{"formula": "orthorhombic ordered In₀.₅Ga₀.₅P₀.₇₅Sb₀.₂₅", "sg": "Amm2", "xc": "DFT-PBEsol", "heat of formation [eV atom⁻¹]": -0.18}
{"formula": "Sc3Al2GaN6", "sg": "C2/m", "xc": "DFT-PBEsol", "heat of formation [eV atom⁻¹]": -1.37}
{"formula": "SiC", "sg": "P3m1", "xc": "PW91", "remark": "doubtful: it includes the strain energy of another functional's geometry", "heat of formation [eV atom⁻¹]": -0.05, "expt.": "SiC (β, F-43m): formation enthalpy -65.27 kJ/mol (298.15 K)"}
{"formula": "trigonal Sb₆TeSe₅", "sg": "P3m1", "xc": "rVV10", "remark": "doubtful: it includes the strain energy of another functional's geometry", "heat of formation [eV atom⁻¹]": -0.17}
{"formula": "rhombohedral HfSiO₄", "sg": "R3̄m", "xc": "vdW-DF", "remark": "doubtful: it includes the strain energy of another functional's geometry", "heat of formation [eV atom⁻¹]": -2.49, "expt.": "HfSiO4 (I41/amd): formation enthalpy -2050 kJ/mol (powder, 298 K, drop solution calorimetry)"}
{"formula": "Zn2SSe", "sg": "R-3m", "xc": "DFT-PBE", "remark": "doubtful: it includes the strain energy of another functional's geometry", "heat of formation [eV atom⁻¹]": -0.42}
{"formula": "monoclinic calcium neodymium chromium oxide CaNdCrO₄", "sg": "C2/m", "xc": "PBE+U", "heat of formation [eV atom⁻¹]": -3.16}
{"formula": "hexagonal intermetallic LaRh₅", "sg": "P6/mmm", "xc": "PET-OMat-S (machine-learned potential)", "heat of formation [eV atom⁻¹]": -0.30}
{"formula": "monoclinic Bi₄O₄SeTe", "sg": "C2/m", "xc": "MACE-MPA-0 (machine-learned potential)", "heat of formation [eV atom⁻¹]": -1.06}
{"formula": "rhombohedral PbSi₄C₅", "sg": "R3m", "xc": "PET-OMat-S (machine-learned potential)", "heat of formation [eV atom⁻¹]": 0.25}
{"formula": "orthorhombic GeSi₅", "sg": "Amm2", "xc": "DFT-PBEsol", "remark": "doubtful: it includes the strain energy of another functional's geometry", "heat of formation [eV atom⁻¹]": 0.02}
{"formula": "trigonal ordered Ga₀.₅In₀.₂₅Al₀.₂₅Sb", "sg": "P3m1", "xc": "DFT (LDA)", "heat of formation [eV atom⁻¹]": -0.10}